Simulation summary

## SmAg4Cd2 (I4/mmm)
DFT-r2SCAN results
heat of formation: -0.21 eV atom⁻¹

## AgSbSe (Pnma)
DFT-r2SCAN results
heat of formation: -0.13 eV atom⁻¹

## KGd(CO3)2 (P3m1)
DFT-r2SCAN results
heat of formation: -2.21 eV atom⁻¹

## Ca2AsBr (R-3m)
DFT-r2SCAN results
heat of formation: -1.80 eV atom⁻¹

## W18Se35S (P3m1)
r2SCAN+rVV10 results
heat of formation: -0.62 eV atom⁻¹

## Nb5Si3 (P63/mcm), no spin
DFT-r2SCAN results
heat of formation: -0.63 eV atom⁻¹
observed: Nb5Si3 (tetragonal, I4/mcm): formation enthalpy = -451.9 kJ/mol (298 K)

## double perovskite Cs2NaScCl6 (Fm-3m)
r2SCAN+rVV10 results
heat of formation: -2.48 eV atom⁻¹

## Ti11O18 (P1)
DFT-r2SCAN results
heat of formation: -3.20 eV atom⁻¹

## Ta8Al (I4/mmm)
DFT-PBEsol results
heat of formation: -0.03 eV atom⁻¹

## Ca26Mg(O2)27 (I4/mmm)
DFT-r2SCAN results
heat of formation: -2.05 eV atom⁻¹

## ordered Hf0.875Zr0.125O2 (P1)
r2SCAN+rVV10 results
heat of formation: -3.84 eV atom⁻¹

## AlI3Cl6 (P-1)
DFT-r2SCAN results
heat of formation: -0.83 eV atom⁻¹

## Ti3P (P42/n)
DFT-r2SCAN results
heat of formation: -0.93 eV atom⁻¹

## Sc4O4Se3 (Amm2)
r2SCAN+rVV10 results
heat of formation: -2.94 eV atom⁻¹

## Na2HgO2 (I4/mmm)
DFT-r2SCAN results
heat of formation: -1.21 eV atom⁻¹

## NbV2O6 (P1)
r2SCAN+U results
heat of formation: -2.64 eV atom⁻¹

## YSi2 (Cmcm)
DFT-r2SCAN results
heat of formation: -0.51 eV atom⁻¹

## Y2Ge2O7 (P43212)
DFT-r2SCAN results
heat of formation: -2.85 eV atom⁻¹

## SrVO3 (P4/mbm)
r2SCAN+U results
heat of formation: -2.95 eV atom⁻¹

## LaNiSi3 (I4mm)
DFT-r2SCAN results
heat of formation: -0.67 eV atom⁻¹

## TaMoN (P4/nmm)
DFT (LDA) results
heat of formation: -1.03 eV atom⁻¹

## Ti3CrCo2 (P-3m1), spin-paired calculation
r2SCAN+rVV10 results
heat of formation: -0.19 eV atom⁻¹

## B2 RhGa (Pm-3m)
revTPSS results
heat of formation: -0.77 eV atom⁻¹
observed: formation enthalpy = -0.7587 eV/atom (powder, high-temperature direct synthesis calorimetry)

## Cu2Mg11O13 (C2/m)
DFT-r2SCAN results
heat of formation: -2.63 eV atom⁻¹